First-principles data

formula  space group  case  functional  remark  result  measured
triclinic C28H15N5  P-1, No. 2  under 1 GPa pressure  rVV10  -  lattice parameter a 6.497 Å; b lattice parameter 8.098 Å; unit-cell edge length c 17.87 Å; D_calc 1.522 g/cm^3; mean nearest-neighbor separation 1.171 Å; shortest N–neighbor distance in the first coordination shell 1.019 Å  -
monoclinic Cd2SnSe3S  Cm, No. 8  +2.4% axial strain in the [001] direction  HSE  -  lattice parameter a 8.662 Å; b lattice parameter 8.482 Å; unit-cell edge length c 7.156 Å; D_calc 4.875 g/cm^3; mean nearest-neighbor separation 2.510 Å; shortest Cd–neighbor distance in the first coordination shell 2.567 Å  -
cubic RuPdP  F-43m, No. 216  -  r²SCAN  -  lattice parameter a 5.558 Å; D_calc 9.226 g/cm^3; mean nearest-neighbor separation 2.407 Å  -
NaBaLaBr6  P3  +0.5% biaxial strain in the (0001) plane  HSE  -  lattice parameter a 8.223 Å; unit-cell edge length c 4.771 Å; D_calc 4.629 g/cm^3; mean nearest-neighbor separation 3.132 Å; shortest La–neighbor distance in the first coordination shell 3.129 Å; longest La–neighbour distance in the first coordination sphere 3.184 Å  -
tetragonal Ca2HfTiO6  I4/m, No. 87  under 1.5 GPa pressure  HSE  -  lattice parameter a 5.470 Å; unit-cell edge length c 7.938 Å; D_calc 5.627 g/cm^3; mean nearest-neighbor separation 2.052 Å; shortest Ti–neighbor distance in the first coordination shell 1.935 Å; longest Ti–neighbour distance in the first coordination sphere 1.948 Å  -
tetragonal CrCo3  I4/mmm, No. 139  under biaxial strain of -1% in the (001) plane  GGA-PBEsol  doubtful  lattice parameter a 3.413 Å; unit-cell edge length c 6.954 Å; D_calc 9.383 g/cm^3; mean nearest-neighbor separation 2.413 Å; shortest Cr–neighbor distance in the first coordination shell 2.413 Å; longest Cr–neighbour distance in the first coordination sphere 2.436 Å  -
Fe2AlB2  Cmmm  +2.4% biaxial strain in the (001) plane  GGA-PBEsol  -  lattice parameter a 2.964 Å; b lattice parameter 11.26 Å; unit-cell edge length c 2.735 Å; D_calc 5.831 g/cm^3; mean nearest-neighbor separation 2.026 Å; shortest Al–neighbor distance in the first coordination shell 2.328 Å  Fe2AlB2 (Cmmm): a = 2.917, b = 11.033, c = 2.866 Å (single crystal, 293 K, single-crystal X-ray diffraction, on the paper's own axes)
alpha-niobium dioxide  I41/a, No. 88  under biaxial strain of +1% in the (001) plane  HSE  -  lattice parameter a 13.85 Å; unit-cell edge length c 5.890 Å; D_calc 5.877 g/cm^3; mean nearest-neighbor separation 1.956 Å; shortest Nb–neighbor distance in the first coordination shell 1.922 Å; longest Nb–neighbour distance in the first coordination sphere 2.164 Å  unstrained NbO2 (I41/a): a = 13.696, c = 5.981 Å (diffraction), density = 5.9 g/cm³ (single crystal, 293 K)
rhombohedral Ba2OsBiO6  R-3, No. 148  -  r²SCAN  -  lattice parameter a 6.053 Å; unit-cell edge length c 14.61 Å; D_calc 8.274 g/cm^3; mean nearest-neighbor separation 2.171 Å  -
Ti2GaC  R3m  -  r²SCAN  -  lattice parameter a 3.059 Å; unit-cell edge length c 20.19 Å; D_calc 5.404 g/cm^3; mean nearest-neighbor separation 2.284 Å; shortest Ti–neighbor distance in the first coordination shell 2.091 Å; longest Ti–neighbour distance in the first coordination sphere 2.118 Å  -
Sr2HfRhO6  Fm-3m  at 10 GPa  r²SCAN  -  lattice parameter a 7.882 Å; D_calc 7.496 g/cm^3; mean nearest-neighbor separation 2.114 Å; Rh-site bond length averaged over the 6 nearest neighbours 1.938 Å  -
corundum-type V2O3  R-3c  -  r²SCAN  -  lattice parameter a 4.981 Å; unit-cell edge length c 14.04 Å; D_calc 4.950 g/cm^3; mean nearest-neighbor separation 1.973 Å; shortest V–neighbor distance in the first coordination shell 1.973 Å; longest V–neighbour distance in the first coordination sphere 2.068 Å  a = 4.952, c = 14.003 Å (corundum, single crystal, metallic phase), density = 5.0216 g/cm³ (corundum, 298 K, X-ray diffraction)
trigonal GeSi5  P3m1, No. 156  -  r²SCAN  -  lattice parameter a 3.854 Å; unit-cell edge length c 19.12 Å; D_calc 2.877 g/cm^3; mean nearest-neighbor separation 2.365 Å; shortest Si–neighbor distance in the first coordination shell 2.359 Å; longest Si–neighbour distance in the first coordination sphere 2.414 Å  -
rhombohedral WSnS2Se2  R3m, No. 160  under 3 GPa pressure  r²SCAN+D3(BJ)  -  lattice parameter a 3.416 Å; unit-cell edge length c 36.03 Å; D_calc 7.177 g/cm^3; mean nearest-neighbor separation 2.530 Å  -
Ni2CuSn  Fm-3m  -  r²SCAN  -  lattice parameter a 5.922 Å; D_calc 9.583 g/cm^3; mean nearest-neighbor separation 2.564 Å; minimum distance from Sn to any other atom 2.564 Å  a = 5.934 Å (D0_3)
tetragonal MnGaAl  P42/mmc, No. 131  -  r²SCAN  -  lattice parameter a 4.299 Å; unit-cell edge length c 5.267 Å; D_calc 5.175 g/cm^3; mean nearest-neighbor separation 2.521 Å  -
rhombohedral MnFe3  R-3m, No. 166  -1.2% axial strain in the [0001] direction  GGA-PBEsol  -  lattice parameter a 7.909 Å; unit-cell edge length c 2.361 Å; D_calc 8.667 g/cm^3; mean nearest-neighbor separation 2.361 Å; shortest Fe–neighbor distance in the first coordination shell 2.361 Å; longest Fe–neighbour distance in the first coordination sphere 2.415 Å  -
In5GaSb6  C222  +2% biaxial strain in the (010) plane  r²SCAN  -  lattice parameter a 6.617 Å; b lattice parameter 19.05 Å; unit-cell edge length c 6.620 Å; D_calc 5.471 g/cm^3; mean nearest-neighbor separation 2.790 Å; shortest Sb–neighbor distance in the first coordination shell 2.707 Å  -
monoclinic Sr2TeSeV4O16  C2/m, No. 12  under 3 GPa pressure  r²SCAN  -  lattice parameter a 16.15 Å; b lattice parameter 5.712 Å; unit-cell edge length c 8.178 Å; D_calc 4.121 g/cm^3; mean nearest-neighbor separation 1.800 Å; shortest O–neighbor distance in the first coordination shell 1.650 Å  -
tetragonal Rb2MgMnF6  P4/mmm, No. 123  under biaxial strain of +1.5% in the (001) plane  HSE  not the ground state  lattice parameter a 5.981 Å; unit-cell edge length c 4.138 Å; D_calc 4.085 g/cm^3; mean nearest-neighbor separation 2.233 Å; shortest Mn–neighbor distance in the first coordination shell 2.069 Å; longest Mn–neighbour distance in the first coordination sphere 2.188 Å  -
cubic niobium metal  Fd-3m, No. 227  -  r²SCAN  -  lattice parameter a 7.655 Å; D_calc 8.253 g/cm^3; mean nearest-neighbor separation 2.862 Å  Nb (bc cubic, Im-3m): density = 8.57 g/cm³ (293 K)
trigonal Cs3Na3Bi2  P3m1, No. 156  -  HSE  -  lattice parameter a 5.697 Å; unit-cell edge length c 13.17 Å; D_calc 3.973 g/cm^3; mean nearest-neighbor separation 3.504 Å  -
monoclinic BiSb3S2Se2Te2  Pm, No. 6  -1.2% axial strain in the [100] direction  HSE06+D3  -  lattice parameter a 6.974 Å; b lattice parameter 4.079 Å; unit-cell edge length c 10.47 Å; D_calc 6.061 g/cm^3; mean nearest-neighbor separation 2.767 Å; shortest Se–neighbor distance in the first coordination shell 2.936 Å  -
monoclinic FeNi2Te4  C2/m, No. 12  under biaxial strain of -1% in the (100) plane  GGA-PBEsol  -  lattice parameter a 12.30 Å; b lattice parameter 3.831 Å; unit-cell edge length c 6.526 Å; D_calc 8.538 g/cm^3; mean nearest-neighbor separation 2.539 Å; shortest Ni–neighbor distance in the first coordination shell 2.533 Å  -
Ba4NiAgO8  Cmmm  -  r²SCAN  -  lattice parameter a 5.753 Å; b lattice parameter 13.01 Å; unit-cell edge length c 5.751 Å; D_calc 6.510 g/cm^3; mean nearest-neighbor separation 2.163 Å; shortest Ba–neighbor distance in the first coordination shell 2.633 Å  -
CdI2-type silicon disulfide  -  -  r²SCAN+D3(BJ)  -  lattice parameter a 3.275 Å; unit-cell edge length c 5.850 Å; D_calc 2.818 g/cm^3; mean nearest-neighbor separation 2.301 Å  SiS2 (orthorhombic, Ibam): density = 2.02 g/cm³
trigonal Sn2ZnCdTe4  P3m1, No. 156  -  r²SCAN+rVV10  -  lattice parameter a 4.331 Å; unit-cell edge length c 17.09 Å; D_calc 5.537 g/cm^3; mean nearest-neighbor separation 2.771 Å; shortest Te–neighbor distance in the first coordination shell 2.605 Å; longest Te–neighbour distance in the first coordination sphere 2.943 Å  -
rhombohedral Zr3TaMn8  R3m, No. 160  ferromagnetic configuration  GGA-PBEsol  -  lattice parameter a 4.862 Å; unit-cell edge length c 23.84 Å; D_calc 9.125 g/cm^3; mean nearest-neighbor separation 2.555 Å  -
orthorhombic NiCuAl2  Imm2, No. 44  under biaxial strain of +2% in the (001) plane  r²SCAN  -  lattice parameter a 2.801 Å; b lattice parameter 7.960 Å; unit-cell edge length c 4.650 Å; D_calc 5.645 g/cm^3; mean nearest-neighbor separation 2.511 Å; shortest Al–neighbor distance in the first coordination shell 2.506 Å  -
tetragonal NiAl4  I4/m, No. 87  under biaxial strain of +2.4% in the (001) plane  r²SCAN  -  lattice parameter a 6.246 Å; unit-cell edge length c 3.739 Å; D_calc 3.793 g/cm^3; mean nearest-neighbor separation 2.685 Å; shortest Al–neighbor distance in the first coordination shell 2.683 Å; longest Al–neighbour distance in the first coordination sphere 2.886 Å  -
Sr2SnO4  I4/mmm  at 15 GPa  r²SCAN  -  lattice parameter a 3.927 Å; unit-cell edge length c 12.31 Å; D_calc 6.258 g/cm^3; mean nearest-neighbor separation 2.085 Å; Sn-site bond length averaged over the 6 nearest neighbours 1.989 Å  Sr2SnO4 (K2MgF4 type, I4/mmm) at ambient pressure: a = 4.037, c = 12.53 Å
tetragonal LaAu4Al3  P4/mmm, No. 123  -  r²SCAN  -  lattice parameter a 4.467 Å; unit-cell edge length c 8.043 Å; D_calc 10.42 g/cm^3; mean nearest-neighbor separation 2.682 Å  -